{"compound": "Mg2Ir2Al", "space_group": "Immm", "system": "neutral Mg vacancy, 30-atom cell, from the pure elements", "method": "PBEsol", "formation energy [eV]": 3.35}
{"compound": "In8Te3Se2S3", "space_group": "Cm", "system": "neutral tellurium vacancy defect (site 1 of 3), 48-atom supercell, referenced to the pure elements", "method": "PET-OMat-S (machine-learned potential)", "formation energy [eV]": 0.60}
{"compound": "chalcopyrite ZnSnAs2", "system": "iron-for-zinc substitution, substituted fraction x = 1/8", "method": "PBEsol", "remark": "doubtful: the moment doesn't fit the electron count, so bands are partly filled on this k-mesh", "computed E_gap (HOMO-LUMO) [eV]": 0.000}
{"compound": "Au8AgIn2", "space_group": "Immm", "method": "HSE06", "N(E) within ~0.4 eV of EF [states/eV per atom]": 0.276}
{"compound": "Mg3Te2Se", "space_group": "Immm", "method": "r2SCAN", "remark": "doubtful", "me* [m0]": 0.25}
{"compound": "UFe2Si2(100) slab", "space_group": "I4/mmm", "system": "film 7.8 angstroms in thickness", "method": "vdW-DF-cx+SOC", "remark": "doubtful", "vacuum work function [eV]": 4.52}
{"compound": "CaSnO3", "space_group": "R-3", "system": "(11-20) surface, 11.0 Å film", "method": "BLYP", "ionization energy [eV]": 5.85, "lab value": "CaSnO3 (Pnma): ionisation energy 8.207 eV (film, 17 nm, in situ UPS)"}
{"compound": "Ti2WAl(110) slab", "space_group": "P4/mmm", "system": "film 4.6 angstroms in thickness", "method": "PBEsol+DMFT", "maximum long-time d-shell magnetic moment in the paramagnetic phase [μ_B]": 0.131, "largest instantaneous d-shell magnetic moment [μ_B]": 1.620, "mass enhancement m*/m": 1.098}
{"compound": "La2TiRh4Si3", "space_group": "C222", "system": "As substituting for Si (4-fold site), 1 in 9", "method": "rev-vdW-DF2", "N(E) within ~0.4 eV of EF [states/eV per atom]": 0.657}
{"compound": "Al", "space_group": "I4/mmm", "system": "Au substituting for Al, 1 in 36", "method": "r2SCAN", "a [Å]": 2.814, "c lattice constant [Å]": 4.024, "average distance from the dopant site to its 12 nearest neighbors [Å]": 2.834, "relative change in mean atomic volume [%]": 0.072}
{"compound": "HfTi2Te6", "system": "neutral Hf-on-Ti antisite in a sheet, 36-atom cell, from the pure elements", "method": "PBEsol", "formation energy [eV]": -0.26}
{"compound": "1T-NbS2", "system": "nitrogen-for-sulfur substitution, substituted fraction x = 1/18", "method": "r2SCAN+D3(BJ)", "N(E) within ~0.4 eV of EF [states/eV per atom]": 0.420}